At the r2SCAN level, ferroelastic Pb₃(PO₄)₂ (species: PbO, start: crystal) shows an energy to release solid PbO of 0.78 eV per formula unit of PbO and a mass of PbO liberated in step 1 per unit mass of starting material of 27.5 %.
According to r²SCAN+rVV10, MnNb₃Se₈ (space group R3m, No. 160) has a density of 6.12 g/cm3, an energy above the lowest-energy combination of other phases of 51 meV per atom and a cohesive energy of the solid of 4.66 eV/atom.
According to HSE06, Na₂SnO₃ (space group C2/c, No. 15) has a calculated direct band gap of 4.45 eV, a density of 4.88 g/cm3 and an energy above the lowest-energy combination of other phases of -91 meV per atom. Measurements on Na2SnO3 (C2/c) find a band gap of 4.2 eV (powder, diffuse reflectance at room temperature).
According to r²SCAN+rVV10, TaNF2 (space group Pmc21) has a net spin moment of 0.00 Bohr magnetons per atom.
At the r²SCAN+rVV10 level, NiSe2 (space group R-3m) shows a formation energy of -0.30 eV/atom. Measurements on NiSe2 (Pa-3) find a formation enthalpy of -109 kJ/mol, or -0.376 eV per atom (give or take 0.044, at 298 K).
At the r²SCAN+DMFT at 600 K with a fixed double counting, paramagnetic level, CoNiGe (space group Pnma, No. 62) (double counting: fixed, bands: r2scan, kelvin: 600) shows a DMFT bandgap E_g in the PM phase of 0.0 eV, a largest long-lived local moment along one axis in paramagnetic DMFT of 0.36 μB and a largest instantaneous local magnetic moment along one axis from DMFT of 1.43 μB.
According to r2SCAN, AlBO3 (space group C2/c) has a shear modulus μ of 152 GPa and an elastic modulus (E) of 375 GPa.
At the r2SCAN level, Ni₂O₃ (space group R3̄c, No. 167) shows a maximum local moment m_max of 0.94 μB, a saturation magnetic polarisation J_s of 0.52 T, an abs(P(E_F)) of 100 % and an energy change from FM to the most stable non-FM ordering of 8 meV per magnetic atom.
According to r²SCAN+rVV10, Ni3InP5 (space group Pmn21) has a density of 5.57 g/cm3, an energy above the lowest-energy combination of other phases of 78 meV per atom, a cohesive energy of the solid of 4.27 eV/atom and a DOS(E_F) of 0.24 per eV per atom.
At the r2SCAN level, PtSe (space group P4₂/mmc, No. 131) shows a density of 10.51 g/cm3 and a cohesive energy of the solid of 4.48 eV/atom.
According to r²SCAN+rVV10, Ti₃S₄F (space group P1, No. 1) has a maximum local moment m_max of 0.73 μB, a saturation magnetic polarisation J_s of 0.02 T and an abs(P(E_F)) of 9 %.
According to r2SCAN, Au₂TiSi (space group P2₁/m, No. 11) has a net spin moment of 0.00 Bohr magnetons per atom.